Mg$_5$ZnO$_6$ in Cm was studied in PBE+D3(BJ), where its calculated lowest direct band-gap energy E$_{dir}$ equals 3.048 eV.
In the lab, MgSiN2 (Pna21) shows a smallest direct gap of 6.35 eV (film, optical transmittance). magnesium silicon nitride in P3m1 was studied in HSE, where its calculated lowest direct band-gap energy E$_{dir}$ equals 2.737 eV.
CaBi$_2$SnO$_6$ in R$\bar{3}$ ((0001) in-plane biaxial strain of +0.75%) was studied in HSE, where its calculated lowest direct band-gap energy E$_{dir}$ equals 4.064 eV.
Measurements on unstrained Ta2O5 (Amm2) find a band gap of 4.0 eV (powder, diffuse reflectance). tantalum pentoxide in Cmmm (-0.8% axial strain in the [100] direction) was studied in GGA-PBEsol, where its calculated lowest direct band-gap energy E$_{dir}$ equals 2.767 eV.